Q: What does rVV10 give for Pt3 Se4 Te4 V1 (space group P3m1) (ferromagnetic order)?
A: The net moment is 0.13 μB/atom.

Task: estimate the r2SCAN meta-GGA result for Fe3Sn (space group P63/mmc) (+1% uniaxial strain along [1-100], other dimensions held).
Answer: net moment 1.90 μB/atom
When unstrained Fe3Sn (P63/mmc) is measured, the saturation moment per atom is 1.7 μB (single crystal, 2 K, SQUID magnetometry).

Q: What does r2SCAN meta-GGA give for Au1 Ni2 Pd9 (space group P4/mmm) (at a pressure of 9 GPa)?
A: The net moment is 0.38 μB/atom.

Q: What does HSE06 hybrid DFT give for MnCoPd2Ni2 (space group P2/m) (-0.75% uniaxial strain along [010])?
A: The net moment is 1.52 μB/atom.

Task: estimate the DFT (PBEsol) result for Co1 Fe2 Mn1 Ni2 (space group Pmmm) (constrained to the MnFe2PtNi2 lattice).
Answer: net moment 1.91 μB/atom

Task: estimate the DFT-LDA result for Pt1 S4 V1 (space group Cm) (120° spiral spin structure).
Answer: net moment 0.00 μB/atom

Task: estimate the MS-B86bl result for RbRuF6 (space group R-3m).
Answer: net moment 0.38 μB/atom

Q: What does PBEsol+SOC give for Co1 Si2 W1 Zr1 (space group I-4m2)?
A: The net moment is 0.23 μB/atom.

Task: estimate the r2SCAN meta-GGA result for Ni3 Zn1 (space group I4/mmm).
Answer: net moment 0.38 μB/atom

Q: What does MS-B86bl give for rhombohedral La2MnNiO6?
A: The net moment is 0.50 μB/atom.
When La2MnNiO6 (P21/c) is measured, the saturation moment per atom is 0.42 μB (polycrystal, magnetization at 5 K).

Q: What does DFT-LDA give for Ag1 Co1 Cu1 Ni1 (space group Pmm2) (ε = +1% along [001], all other strain components zero)?
A: The net moment is 0.47 μB/atom.

Q: What does HSE06 hybrid DFT give for Ba3 Fe1 O9 Ta2 (space group P-3m1) (biaxial ε_∥ = -3%, (0001) plane)?
A: The net moment is 0.27 μB/atom.

Q: What does MS2 give for Bi1 K2 O6 Ru1 (space group Fm-3m)?
A: The net moment is 0.11 μB/atom.

Task: estimate the DFT (PBEsol) result for Cl3 Co1 Fe1 I1 (space group P1).
Answer: net moment 1.17 μB/atom

Q: What does r2SCAN meta-GGA give for Ac2 Fe1 Na1 S6 (space group Fm-3m)?
A: The net moment is 0.30 μB/atom.

Task: estimate the r2SCAN meta-GGA result for Fe2 Mo1 Ni5 (space group I4/mmm) (remark: doubtful).
Answer: net moment 0.75 μB/atom

Q: What does DFT-LDA give for CoPt (space group P-3m1) (-0.5% biaxial strain in the (0001) plane)?
A: The net moment is 1.02 μB/atom.
As measured, unstrained CoPt (tetragonal, P4/mmm) has a saturation moment per atom of 1.18 μB (low temperature).

Q: What does DFT (PBEsol) give for Au3 Cr1 Pt4 (space group I4/mmm)?
A: The net moment is 0.38 μB/atom.

Task: estimate the DFT (PBEsol) result for a sheet of vanadium oxymonochloride (biaxial in-plane strain ε = +2.4%).
Answer: net moment 0.67 μB/atom

Q: What does HSE12s give for Cr3 Cu2 Sb1 Se8 (space group R-3m) (uud state)?
A: The net moment is 0.20 μB/atom.

Task: estimate the r2SCAN meta-GGA result for I6 Li2 Re1 (space group P-31m) (remark: not the ground state).
Answer: net moment 0.33 μB/atom

Task: estimate the r2SCAN meta-GGA result for O6 Ta1 Ti1 V2 (space group R3).
Answer: net moment 0.50 μB/atom

Q: What does r2SCAN meta-GGA give for O6 Pb1 Ti2 Zr1 (space group Fm-3m) (at a pressure of 8 GPa) (remark: doubtful)?
A: The net moment is 0.18 μB/atom.

Q: What does AM05 give for Hg1 Mn1 Zn3 Zr1 (space group R3m) (+2.4% uniaxial strain parallel to [0001])?
A: The net moment is 0.22 μB/atom.